{"compound": "InGaAlN3", "space_group": "Imm2", "method": "PBE", "heat of formation [eV atom⁻¹]": -0.17}
{"compound": "GeVCSn", "space_group": "R3m", "method": "SevenNet-0 (machine-learned potential)", "remark": "doubtful: it includes the strain energy of another functional's geometry", "heat of formation [eV atom⁻¹]": 0.41}
{"compound": "Sb2AlAs3", "space_group": "P3m1", "method": "r2SCAN", "remark": "doubtful: it relaxed to a cell whose proportions differ from the given one's by over 8%", "heat of formation [eV atom⁻¹]": -0.06}
{"compound": "GdMoO4Br", "space_group": "P-1", "method": "PBE+U", "heat of formation [eV atom⁻¹]": -2.63}
{"compound": "NbSnS3Se", "space_group": "P3m1", "method": "PBE+D3(BJ)", "heat of formation [eV atom⁻¹]": -0.72}
{"compound": "In5Ga3P3Sb5", "space_group": "Pm", "method": "WC", "remark": "doubtful: it includes the strain energy of another functional's geometry", "heat of formation [eV atom⁻¹]": -0.10}
{"compound": "TiMo3S5Te3", "space_group": "P3m1", "method": "rev-vdW-DF2", "heat of formation [eV atom⁻¹]": -0.74}
{"compound": "BiSb3SeTe5", "space_group": "Cm", "method": "PBE+D3(BJ)", "heat of formation [eV atom⁻¹]": -0.17}
{"compound": "inverse perovskite Ca3SnO", "method": "r2SCAN", "heat of formation [eV atom⁻¹]": -1.81}
{"compound": "cubic double perovskite Sr2NiMoO6", "method": "PBEsol", "heat of formation [eV atom⁻¹]": -2.30, "measured": "Sr2NiMoO6 (I4/m): formation enthalpy -2418 kJ/mol (powder, 298.15 K, drop solution calorimetry)"}
{"compound": "Ga2Al4NAs5", "space_group": "P3m1", "method": "PET-OMat-S (machine-learned potential)", "heat of formation [eV atom⁻¹]": -0.37}
{"compound": "TiNbAl2", "space_group": "Pmmm", "method": "PBE", "heat of formation [eV atom⁻¹]": -0.36}
{"compound": "Ga2NAs", "space_group": "R3m", "method": "r2SCAN", "remark": "doubtful: it includes the strain energy of another functional's geometry", "heat of formation [eV atom⁻¹]": -0.18}
{"compound": "ScRuGe", "space_group": "P-62m", "method": "PBEsol", "heat of formation [eV atom⁻¹]": -0.83}
{"compound": "Sr2ZnBi2", "space_group": "Ibam", "method": "PET-OMat-S (machine-learned potential)", "heat of formation [eV atom⁻¹]": -0.68}
{"compound": "DyNiP", "space_group": "P6_3/mmc", "method": "PBE", "heat of formation [eV atom⁻¹]": -1.24}
{"compound": "ε-Cu3Sb", "space_group": "Pmmn", "method": "PBE", "remark": "doubtful: it includes the strain energy of another functional's geometry", "heat of formation [eV atom⁻¹]": 0.10, "measured": "Cu3Sb (phase not stated): formation enthalpy -2.5 kcal/mol (298 K)"}
{"compound": "TaRuO4", "space_group": "P2_1/c", "method": "PBEsol", "remark": "doubtful", "heat of formation [eV atom⁻¹]": -2.06}
{"compound": "La2LuAlO6", "space_group": "Pm", "method": "PBEsol", "heat of formation [eV atom⁻¹]": -3.32}
{"compound": "VSi", "space_group": "F-43m", "method": "PBEsol", "remark": "doubtful: it includes the strain energy of another functional's geometry", "heat of formation [eV atom⁻¹]": 1.11}
{"compound": "ScGa3Al4N8", "space_group": "Pm", "method": "PBE", "remark": "doubtful: it includes the strain energy of another functional's geometry", "heat of formation [eV atom⁻¹]": -1.18}
{"compound": "cubic K2TeBr6", "space_group": "Fm-3m", "method": "MACE-MPA-0 (machine-learned potential)", "heat of formation [eV atom⁻¹]": -1.19}
{"compound": "WMo3Se2Te6", "space_group": "P3m1", "method": "SCAN", "remark": "doubtful: it includes the strain energy of another functional's geometry", "heat of formation [eV atom⁻¹]": -0.30}
{"compound": "MoSiC2", "space_group": "P6_3mc", "method": "PBEsol", "heat of formation [eV atom⁻¹]": 0.28}